Calculated properties

Compound, Symmetry, Case, measured, Functional, Remark, Result
trigonal Al5Cu4Ni, P3m1, -, -, PBEsol, -, D(E) averaged from about 0.2 eV below to about 0.2 eV above EF 0.369 states/eV per atom
tetragonal Al5FeHf, P4/mmm, at 10 GPa, -, WC, -, D(E) averaged from about 0.2 eV below to about 0.2 eV above EF 0.365 states/eV per atom
tetragonal Ga4Mn3PdY2, P-4m2, -, -, r2SCAN, -, D(E) averaged from about 0.2 eV below to about 0.2 eV above EF 0.504 states/eV per atom; spin polarization near EF -9.32 %; largest local magnetic moment (spin contribution) 4.029 Bohr magnetons
rhombohedral IrNi3Ti4, R-3m, +1.6% biaxial strain in the (0001) plane, -, PBEsol, -, D(E) averaged from about 0.2 eV below to about 0.2 eV above EF 1.268 states/eV per atom; energy relative to the unstrained structure 5.643 meV atom⁻¹; mean in-plane stress σ∥ (positive = tensile) 4.132 GPa
tetragonal Co6PdPt, P4/mmm, +3.6% uniaxial strain along [110], -, PBEsol+SOC, -, D(E) averaged from about 0.2 eV below to about 0.2 eV above EF 1.160 states/eV per atom; largest local magnetic moment (spin contribution) 1.786 Bohr magnetons; maximum on-site orbital magnetic moment (absolute value) 0.087 Bohr magnetons
tetragonal CoNb5W4, P4/mmm, -, -, WC, not the ground state; doubtful, D(E) averaged from about 0.2 eV below to about 0.2 eV above EF 0.794 states/eV per atom
Zr2VGe6, C222, -, -, r²SCAN+SOC, -, D(E) averaged from about 0.2 eV below to about 0.2 eV above EF 0.353 states/eV per atom
cubic Cd3V, Pm-3m, -, -, HSE06, -, D(E) averaged from about 0.2 eV below to about 0.2 eV above EF 0.378 states/eV per atom; spin polarization near EF 3.21 %; largest local magnetic moment (spin contribution) 2.902 Bohr magnetons
orthorhombic Al2Cu2InSc2Sn, Cmmm, +1.5% biaxial strain in the (100) plane, -, r²SCAN+SOC, -, D(E) averaged from about 0.2 eV below to about 0.2 eV above EF 0.420 states/eV per atom
Lu2AsSb, R-3m, on the lattice of Y2AsSb, -, PBEsol, -, D(E) averaged from about 0.2 eV below to about 0.2 eV above EF 0.153 states/eV per atom; Fermi-surface average of vF 7.058 10⁵ m/s
cubic trimanganese silicide (Mn3Si), Pm-3n, at 8 GPa, "Mn3Si (Fm-3m) at ambient pressure: ordered moment = 0.19 μB (single crystal, for Mn, single-crystal neutron diffraction)", HSE06, doubtful: the cell isn't fully relaxed, D(E) averaged from about 0.2 eV below to about 0.2 eV above EF 0.482 states/eV per atom; spin polarization near EF -20.82 %; largest local magnetic moment (spin contribution) 3.393 Bohr magnetons
Nb3B4, Immm, +0.8% biaxial strain in the (010) plane, -, r2SCAN, -, D(E) averaged from about 0.2 eV below to about 0.2 eV above EF 0.277 states/eV per atom; energy relative to the unstrained structure 2.331 meV atom⁻¹; mean in-plane stress σ∥ (positive = tensile) 4.580 GPa